DFT results

- KLaTi2O6 in P4/mmm, +3% biaxial strain in the (100) plane, other dimensions held: DFT (LDA) average distance from each atom to its closest neighbor 2.115 Å, shortest K–neighbor distance in the first coordination shell 2.765 Å, distance from potassium to the furthest atom in its first coordination sphere 2.938 Å
- Co7 Rh3 in P3m1, under biaxial strain of -1% in the (0001) plane: PET-OMat-S (machine-learned potential) atomic volume 11.8 Å³/atom
- FeNiSSe in Pmm2, -2% biaxial strain in the (001) plane: rev-vdW-DF2 lattice parameter along the a axis 3.601 Å, cell length b 3.614 Å, unit-cell edge length c 5.191 Å, density 5.545 g/cm^3, average distance from each atom to its closest neighbor 2.238 Å, shortest Fe–neighbor distance in the first coordination shell 2.201 Å
- ReSTe in F-43m: DFT-PBEsol isotropic shear modulus μ (Hill approximation) 46.52 GPa, isotropic Young's modulus in the Voigt–Reuss–Hill (VRH) scheme 117.2 GPa, single-crystal elastic constant C11 134.7 GPa, single-crystal elastic constant C12 54.33 GPa, single-crystal elastic constant C44 51.29 GPa, ν (Hill average) 0.259
- Pb3HfTi2O9 in Cmmm: MACE-MPA-0 (machine-learned potential) atomic volume 13.2 Å³/atom
- Ge1 Li1 O5 Ta1 in C2/c, -1.2% strain applied along the [010] axis: DFT-PBEsol lattice parameter along the a axis 7.632 Å, cell length b 8.024 Å, unit-cell edge length c 7.526 Å, density 5.650 g/cm^3, average distance from each atom to its closest neighbor 1.822 Å, shortest O–neighbor distance in the first coordination shell 1.753 Å [experiment: Ge1 Li1 O5 Ta1 (C2/c): a = 7.589, b = 8.13, c = 7.509 Å (diffraction structure determination, on the paper's own axes)]
- Co2 Pt1 Rh1 in R-3m: DFT-PBEsol atomic volume 12.7 Å³/atom
- Bi3 Eu3 Sb2 Zr1 in P6_3/mcm: PBE+U formation energy -0.68 eV atom⁻¹